Calculated properties

Calculations on tetragonal Pd$_{10}$Ni$_{5}$B$_{2}$ (I4/m, tetragonal) with DFT-r2SCAN yield a volume of 13 Å³ per atom. Calculations on tetragonal AlZn$_{3}$Sb$_{3}$ (P$\bar{4}$m2, tetragonal) with r2SCAN+rVV10 yield a volume of 26 Å³ per atom. Calculations on trigonal WInO (P$\bar{3}$, trigonal) with DFT-r2SCAN yield a volume of 17 Å³ per atom. With DFT-r2SCAN, we obtain for monoclinic Zn$_{2}$CoSi (P2$_{1}$, monoclinic) a volume of 12 Å³ per atom. Calculations on triclinic AgCo$_{2}$Zr (P$\bar{1}$, triclinic) with DFT-r2SCAN yield a volume of 15 Å³ per atom. With DFT-r2SCAN, we obtain for monoclinic Sn$_{5}$Si (P2/m, monoclinic) a volume of 33 Å³ per atom. With DFT-r2SCAN, we obtain for monoclinic VCrCoCaSe$_{6}$ (P2/c, monoclinic) a volume of 22 Å³ per atom. Calculations on Zn3InGaN4 (Cmc21) with DFT-r2SCAN yield a volume of 12 Å³ per atom. With DFT-r2SCAN, we obtain for monoclinic HfY$_{2}$CaSe$_{6}$ (C2/m, monoclinic) a volume of 29 Å³ per atom. With DFT-r2SCAN, we obtain for LaAu3C3 (P-3m1) a volume of 18 Å³ per atom. With r2SCAN+U, we obtain for trigonal SnIn$_{4}$Fe$_{6}$MnO$_{18}$ (P312, trigonal) a volume of 12 Å³ per atom. Calculations on cubic Be$_{12}$Nb (Fm$\bar{3}$c, cubic) with DFT-r2SCAN yield a volume of 9 Å³ per atom. With r2SCAN+rVV10, we obtain for YBiCo2Se5 (P4/nmm) a volume of 22 Å³ per atom. With r2SCAN+U, we obtain for monoclinic Fe$_{8}$Zn$_{3}$CaO$_{16}$ (C2, monoclinic) a volume of 11 Å³ per atom. Calculations on Ba3WInP4 (P212121) with DFT-r2SCAN yield a volume of 31 Å³ per atom. With DFT-r2SCAN, we obtain for orthorhombic AgPd$_{5}$Ni$_{3}$ (Cmmm, orthorhombic) a volume of 14 Å³ per atom. As measured, SnO2 (P42/mnm) has a volume of 11.92 Å³/atom (diffraction). With r2SCAN+U+rVV10, we obtain for α-PbO2-type tin dioxide (Pbcn, orthorhombic) (without spin polarization) a volume of 12 Å³ per atom. Calculations on U2TiC2 (Pm) with DFT-r2SCAN yield a volume of 14 Å³ per atom. Calculations on monoclinic GaInLa$_{2}$O$_{6}$ (P2$_{1}$/m, monoclinic) (without spin polarization) with r2SCAN+U yield a volume of 13 Å³ per atom. Calculations on tetragonal MgK$_{2}$GeTe$_{4}$ (I$\bar{4}$2m, tetragonal) with DFT-r2SCAN yield a volume of 34 Å³ per atom. With DFT-r2SCAN, we obtain for tetragonal Cr$_{2}$W (I4/mmm, tetragonal) a volume of 13 Å³ per atom. Calculations on triclinic TaCoZn$_{3}$N$_{4}$ (P$\bar{1}$, triclinic) with DFT-r2SCAN yield a volume of 12 Å³ per atom. Calculations on orthorhombic RuSbTe$_{4}$ (Pca2$_{1}$, orthorhombic) with r2SCAN+rVV10 yield a volume of 28 Å³ per atom. With r2SCAN+rVV10, we obtain for CoScVS4 (Cm) a volume of 17 Å³ per atom. With DFT-r2SCAN, we obtain for trigonal NiFe$_{2}$MnGe$_{2}$ (P$\bar{3}$m1, trigonal) a volume of 12 Å³ per atom. With DFT-r2SCAN, we obtain for orthorhombic Be$_{2}$Co$_{3}$V (Cmcm, orthorhombic) a volume of 10 Å³ per atom. With r2SCAN+U, we obtain for orthorhombic ZrRhGaO$_{5}$ (Pbam, orthorhombic) a volume of 11 Å³ per atom. Calculations on orthorhombic Sn$_{5}$Nb$_{3}$La$_{2}$ (Fmmm, orthorhombic) (without spin polarization) with DFT-r2SCAN yield a volume of 25 Å³ per atom. With DFT-r2SCAN, we obtain for monoclinic WRhYO$_{6}$ (P2$_{1}$, monoclinic) a volume of 12 Å³ per atom. With DFT-r2SCAN, we obtain for Cu6ZnSn (P21/m) a volume of 13 Å³ per atom. With DFT-r2SCAN, we obtain for Ba2SiSb6 (C2/m) a volume of 34 Å³ per atom. Calculations on monoclinic SrB$_{2}$O$_{5}$H$_{2}$ (P2$_{1}$/c, monoclinic) with r2SCAN+rVV10 yield a volume of 9 Å³ per atom.